Computed values

orthorhombic RuRh in Pmma, (001) facet
functional: r2SCAN
surface formation energy: 2.66 J/m2

monoclinic SmBiO$_4$ in C2/c
functional: r2SCAN, of the electrons alone, at long wavelengths
refractive index anisotropy (Δn): 0.184
n: 2.301

tetragonal Ca$_3$Rh$_2$ in I4/mmm, nonmagnetic calculation
functional: r2SCAN
average volume per atom: 23.9 Å^3/atom

cubic MnRh$_3$ in Pm$\bar{3}$m, (111) facet
functional: r2SCAN+rVV10
surface formation energy: 2.38 J/m2

tetragonal NaBa$_4$Al$_2$B$_8$O$_{18}$Cl$_3$ in P4$_2$nm
functional: r2SCAN
calculated minimum direct band gap: 5.29 eV

cubic CuZr$_4$S$_8$ in F$\bar{4}$3m
functional: r2SCAN
bulk modulus K: 66 GPa

monoclinic MgCd$_2$Te$_3$ in Cc, Cu in an interstitial position
functional: r2SCAN+rVV10, against HSE06's band edges
depth of the donor charge transition level from the CBM: 0.05 eV
acceptor level above the VBM: 2.10 eV
depth of the deepest CTL from the closest band edge: 0.05 eV

MgAuF5 in P-1
functional: QSGW with the vertex
E$_g$ (QSGW with vertex corrections): 7.54 eV
minimum direct band gap from QSGW with vertex corrections: 7.61 eV

monoclinic NiOsSb$_4$ in P2/m, (110) facet
functional: r2SCAN+rVV10
surface formation energy: 0.87 J/m2

tetragonal Co$_5$B$_2$P in I4/mcm
functional: r2SCAN+rVV10
bulk modulus K: 204 GPa

orthorhombic CaZn$_2$Ga in Amm2, (001) facet
functional: r2SCAN
remark: on the second side of (001), next to Ca and Zn
dissociation barrier of adsorbed N$_2$ (r2SCAN): 1.20 eV
r2SCAN E$_{act}$ for surface dissociation of N$_2$ (gas-phase initial state): 0.91 eV
N$_2$ dissociated-state energy with the fragments next to each other (r2SCAN meta-GGA): 0.39 eV
E$_{TS}$ for N$_2$ dissociation in r2SCAN: 0.91 eV

triclinic CaAsP$_2$ in P$\bar{1}$
functional: HSE06
enthalpy of formation: -0.64 eV per atom

hexagonal Nd$_6$OsTe$_2$ in P$\bar{6}$2m, (11$\bar{2}$0) facet
functional: r2SCAN
surface formation energy: 0.71 J/m2

monoclinic AgHgVO$_4$ in C2
functional: r2SCAN
average volume per atom: 14.2 Å^3/atom
observed: volume 14.04 Å³/atom (293 K, diffraction)

Hf3Si2 in P4/mbm, (310) surface
functional: PBEsol
surface formation energy: 2.38 J/m2

rhombohedral ordered Hg$_{0.2}$Cd$_{0.8}$S in R3m
functional: HSE06
calculated E$_{gap}$: 1.52 eV

orthorhombic La$_3$BiSe$_6$ in Cmc2$_1$
functional: r2SCAN+rVV10
enthalpy of formation: -1.82 eV per atom

orthorhombic silver thiophosphate (Ag$_3$PS$_4$) in Pmn2$_1$
functional: the study of doping limits (r2SCAN, against HSE06's band edges)
CBM energy minus n-type Fermi-level pinning energy: 1.014 eV

monoclinic CaAsS$_3$ in P2$_1$/c
functional: r2SCAN+rVV10
modulus of elasticity in shear: 19 GPa
Young's modulus E: 48 GPa

orthorhombic ScInTe$_3$ in Cmc2$_1$
functional: r2SCAN+rVV10
energy barrier for interlayer sliding: 3.64 meV/Å²

Ta2V3Mn in R-3m, (10-14) surface, no spin
functional: r2SCAN
surface formation energy: 3.42 J/m2

tetragonal Nb$_3$Mo in P4/mmm
functional: r2SCAN
enthalpy of formation: -0.07 eV per atom

RhAu in P4/mmm, (101) surface
functional: r2SCAN+rVV10
surface formation energy: 1.69 J/m2

orthorhombic La$_3$Ni in Pnma, (011) facet
functional: r2SCAN
work function: 2.67 eV

hexagonal Ba$_5$Zn$_5$In in P$\bar{6}$m2, (0001) facet
functional: r2SCAN
surface formation energy: 0.45 J/m2

tetragonal dihafnium silicide (Hf$_2$Si) in I4/mcm, (112) facet
functional: r2SCAN
work function: 3.53 eV

orthorhombic ordered Ga$_{0.75}$Al$_{0.25}$N in Pmn2$_1$
functional: r2SCAN
bulk modulus K: 201 GPa

KBiP2S6 in #4
functional: r2SCAN
energy separation to the next conduction band at the CBM: 0.40 eV
smallest energy separation to the next band among states near the valence band maximum: 0.06 eV
lowest hole effective mass in any crystal direction: 1.20 mₑ
effective hole mass m$_h$* along the direction of largest mass: 5.20 mₑ
abs(E$_v$↑ − E$_v$↓): 0.00 eV
splitting between the top two valence bands at the VBM: 0.21 eV

tetragonal LaMnSb$_2$ in P4/nmm, elements: Mn and Sb
functional: r2SCAN+rVV10
remark: another defect is cheaper
energy cost of the most favourable interchange of one manganese atom and one antimony atom: 3.20 eV

rhombohedral Ti$_5$Re$_4$Zn in R$\bar{3}$m
functional: r2SCAN
D$_{calc}$: 11.61 g cm⁻³
energy relative to competing phases: 41 meV atom⁻¹
cohesive energy (E$_{coh}$): 5.92 eV per atom
electronic density of states at the Fermi level N(E$_F$): 0.82 per eV per atom

alpha-strontium metasilicate in C2/c
functional: r2SCAN
D$_{calc}$: 3.65 g cm⁻³
energy relative to competing phases: -57 meV atom⁻¹
cohesive energy (E$_{coh}$): 6.27 eV per atom
observed: density 3.65 g/cm³ (monoclinic)

Sc8CS4 in R-3m
functional: r2SCAN
calculated E$_{gap}$: 0.00 eV